DFT results

crystal & space group & experiment & theory & cell volume per atom [Å3/atom] \\
\hline
rock-salt silver monochloride & Fm$\bar{3}$m, No. 225 & volume = 21.33 Å³/atom (diffraction) & PBE+D3 & 21 \\
B1 cerium monosulfide & - & volume = 24.11 Å³/atom (diffraction) & revTPSS & 23 \\
SnVRh$_2$ & I4/mmm, No. 139 & volume = 15.04 Å³/atom (diffraction) & r2SCAN0 & 15 \\
AlB2-type TaB2 & P6/mmm & volume = 8.90 Å³/atom (diffraction) & optB86b-vdW & 9 \\